Simulation summary

ordered GaAs$_{0.8}$Sb$_{0.2}$ (#119) by DFT (r2SCAN) (remark: doubtful) -> lowest optical phonon frequency at Γ (imaginary shown as negative) 53.80 cm-1
BaAlGaB$_{2}$O$_{7}$ (#146) by hybrid DFT (HSE06) -> computed direct gap E$_{g}$,dir 6.153 eV
MgCu$_{2}$SiS$_{4}$ (#31), -3.6% (010) biaxial strain by DFT-PBEsol -> V/N 18 Å3/atom [expt.: unstrained MgCu2SiS4 (Pmn21): volume = 18.83 Å³/atom (293 K, diffraction)]
AuSn$_{2}$ (#166) by DFT-PBEsol (remark: without LO-TO splitting) -> highest Γ-point phonon frequency 110 cm-1
schiavinatoite (BNbO$_{4}$) by PET-MAD-S 1.6 (machine-learned potential) -> lattice thermal conductivity at room temperature, averaged over x, y and z 36.13 W/(m K), lattice thermal conductivity perpendicular to the c axis at room temperature 31.68 W/(m K), κ$_{L}$,c(300 K) 45.04 W/(m K), orientation-averaged phonon thermal conductivity at room temperature for isotopically pure material 36.32 W/(m K)
CdCN$_{2}$ (cadmium carbodiimide) (#166), +1.5% [1$\bar{1}$00] uniaxial strain, lateral dimensions fixed by PET-OMat-S (machine-learned potential) -> strain energy 1.004 meV per atom, uniaxial stress (tension positive) 1.529 GPa
Mg$_{2}$KGaS$_{4}$ (#121), with the lattice vectors of Mg$_{2}$AgGaS$_{4}$ by DFT-PBEsol -> computed direct gap E$_{g}$,dir 3.120 eV
ordered AgBr$_{1.5}$Cl$_{0.5}$ (#6) by r2SCAN+D3(BJ) -> V/N 27 Å3/atom